First-principles data

compound	space group	system	method	result	measured
Nb3V3O8	Pmn21, orthorhombic	-	r2SCAN+U	shear modulus 116 GPa; Young's modulus 283 GPa	-
K2BeSe2	Ibam, orthorhombic	-	DD-RSH-CAM with spin-orbit coupling	calculated band gap 4.79 eV	-
Ba2Zn5O7	Pmn21, orthorhombic	-	DFT-r2SCAN	shear modulus 38 GPa; Young's modulus 102 GPa	-
TiW	Fd-3m, cubic	(100) slab	DFT-PBEsol	work function 3.81 eV	-
Zr10Al9C16	P63/mmc, hexagonal	-	DFT-r2SCAN	formation energy -0.71 eV/atom	-
LaAgO2	P63/mmc	-	DFT-HSE06	calculated band gap 4.24 eV	-
Y2CS	P63/mmc, hexagonal	-	DFT-HSE06	volume 19.0 Å³/atom	-
Li3AuZnAlAs3	C2221, orthorhombic	-	DFT-r2SCAN	volume 17.6 Å³/atom	-
Ru2ZnAs2	P-4c2	-	DFT-HSE06	calculated least direct gap 0.93 eV; density 9.18 g/cm³; energy above competing phases 70 meV/atom	-
CsTl3Sn4S6	P21	-	DFT-r2SCAN	formation energy -0.60 eV/atom	-
Ti3C2Cl	P-3m1	-	DFT-PBEsol	phonon-limited resistivity at 300 K along the best direction 30.70 μΩ cm; ratio of the highest to the lowest resistivity by direction 1.19; phonon-limited resistivity at 77 K by Ziman's formula 3.13 μΩ cm; rise of the phonon-limited resistivity with temperature at 300 K 0.425 % per K; Drude lifetime of the electrons at 300 K 12.1 fs; plasma energy in PBEsol 3.53 eV	-
Cs2Sn2S3	I213, cubic	carriers: holes, per-atom: 0.1	DFT-r2SCAN	superconducting temperature with 0.1 holes per atom in r2SCAN 10.2 K; superconducting temperature by anisotropic theory with 0.1 holes per atom in r2SCAN 10.7 K; electron-phonon coupling λ with 0.1 holes per atom in r2SCAN 1.59; logarithmic mean energy of the phonons that couple with 0.1 holes per atom in r2SCAN 5.9 meV	-
Rh3IrP4Te4	R3, rhombohedral	-	DFT-r2SCAN	density 8.45 g/cm³; energy above competing phases 47 meV/atom; cohesive energy 4.42 eV/atom	-
BaC6	P63/mmc, hexagonal	-	DFT-r2SCAN	volume 12.2 Å³/atom	-
LaCuO2	Pnma, orthorhombic	-	DD-r2SCANH with spin-orbit coupling	calculated band gap 3.84 eV	-
α-GeSe	Pnma, orthorhombic	-	r2SCAN+rVV10	bulk modulus 37 GPa	bulk modulus 37.9 GPa